Computed values

According to PET-OMat-S (machine-learned potential), Zr3Co2PdAl3 [No. 189] has an isotropic shear modulus μ (Hill approximation) of 62.17 GPa, an isotropic Young's modulus in the Voigt–Reuss–Hill (VRH) scheme of 161.5 GPa, an elastic constant C11 of 211.8 GPa, an elastic constant C12 of 80.63 GPa, an elastic constant C13 of 113.8 GPa and an elastic constant C33 of 167.3 GPa.
According to HSE06 hybrid DFT, MgSn2HgSe4 [Imma] (Imma order with 62% unlike pairs) (remark: doubtful: it includes the strain energy of another functional's geometry) has a formation energy from the elements of -0.5 eV/atom.
At the r2SCAN+D3(BJ) level, Zr3TaNb8 [No. 160] (+1% biaxial strain in the (10-10) plane) shows a density of states within about 0.4 eV of the Fermi energy of 1.419 states/eV per atom, an energy difference ΔE with respect to the unstrained lattice of 1.635 meV/atom and a mean in-plane normal stress in the tension-positive convention of 1.415 GPa.
At the OFR2 level, ZrAu7 [Fm-3m] shows a density of states within about 0.2 eV of the Fermi energy of 0.776 states/eV per atom.
At the r2SCAN meta-GGA level, SrNb2O6 [Pbcn] shows a calculated VBM–CBM gap of 4.2 eV. When SrNb2O6 (P21/c) is measured, the band gap is 4.18 eV (powder, UV-vis diffuse reflectance absorption edge).
According to DFT (PBEsol), La8P3NS3 [No. 166] (+2% biaxial strain in the (10-10) plane, other dimensions held) has a density of states within about 0.4 eV of the Fermi energy of 0.620 states/eV per atom, an energy difference ΔE with respect to the unstrained lattice of 11.09 meV/atom and a mean in-plane normal stress in the tension-positive convention of 3.211 GPa.
At the BEEF-vdW level, Mn4GaC2As [No. 187] (spins ferromagnetic) shows a V/N of 11 Å³ per atom.
At the r2SCAN meta-GGA level, Rh3CoCu6Al2 [No. 8] shows a density of states within about 0.4 eV of the Fermi energy of 0.433 states/eV per atom, a spin polarization near the Fermi level of -18.46 % and a largest local magnetic moment (spin contribution) of 2.152 Bohr magnetons.
According to DFT (PBEsol), Zn2SnSiO6 [No. 146] (on the lattice of Zn2SnGeO6) has an electron effective mass of 0.22 m0.
At the HSE06 hybrid DFT level, SnTaMoS6 [No. 156] (at 4.5 GPa) shows a calculated VBM–CBM gap of 0.0 eV.
At the optB88-vdW level, ordered Zr0.5Ti0.5S2 [No. 10] shows a V/N of 21 Å³ per atom.
At the HSE06 hybrid DFT level, Zr3Ni4Ge2Si2 [No. 71] (+3% biaxial strain in the (010) plane, other dimensions held) shows a density of states within about 0.4 eV of the Fermi energy of 0.292 states/eV per atom, an energy difference ΔE with respect to the unstrained lattice of 31.34 meV/atom and a mean in-plane normal stress in the tension-positive convention of 10.65 GPa.
According to rev-vdW-DF2, HfSn4Se10 [No. 164] (-0.5% biaxial strain in the (0001) plane) has an electron effective mass of 0.40 m0.
According to DFT (PBEsol), MnIrCoSn [No. 216] has a magnetization M of 1.3 Bohr magnetons per atom.
At the DFT (PBEsol) level, ZrMnIr [No. 74] shows a cell parameter a of 4.863 Å, a length of lattice vector b of 5.305 Å, a cell length c of 7.185 Å, a mass per unit volume of 12.12 g/cc, a mean nearest-neighbour distance of 2.626 Å and a minimum first-shell distance around Ir of 2.542 Å.
According to DFT-LDA, VPt2SSe5 [No. 156] (no spin) has a calculated VBM–CBM gap of 0.0 eV.